GLLB-SC run on zinc-blende magnesium selenide (F-43m) finished: calculated VBM–CBM gap = 5.02 eV; vs experimental value: band gap = 4.05 eV (zinc blende, 300 K)
BLYP run on Ba2Sc2O5 (P4/mmm) finished: volume per atom = 16.6 Å3/atom
TM run on CoNiAs (P-62m) finished: density of states within about 0.4 eV of the Fermi energy = 0.821 states/eV per atom
WC run on BaCdTe2 (I-4m2) finished: softest optical mode frequency at q = 0 (negative if unstable) = 50.90 cm^-1
r2SCAN meta-GGA run on TaNi2 (Immm) finished: transverse wave speed cT in a polycrystalline solid = 2.595 km/s, Debye temperature derived from elastic moduli = 369.3 K
PET-OMat-S (machine-learned potential) run on Ir2PdGa3 (P4/mmm) finished: volume per atom = 14.6 Å3/atom
r²SCAN+SOC run on CaMn2Bi2 (P-3m1) (remark: not the ground state) finished: density of states within about 0.2 eV of the Fermi energy = 0.356 states/eV per atom, highest spin magnetic moment among all atomic sites = 4.412 μ_B, maximum on-site orbital magnetic moment (absolute value) = 0.033 μ_B; vs experimental value: ordered moment = 3.85 μB (trigonal CaAl2Si2-type, for Mn, neutron diffraction)
DFT (PBEsol) run on HfIrCu (Cmcm) finished: density of states within about 0.2 eV of the Fermi energy = 0.558 states/eV per atom, Voigt–Reuss–Hill shear modulus = 71.74 GPa, VRH Young's modulus = 192.4 GPa, Hill-averaged Poisson ratio = 0.341, longitudinal sound speed in the polycrystalline material = 4.418 km/s, transverse wave speed cT in a polycrystalline solid = 2.172 km/s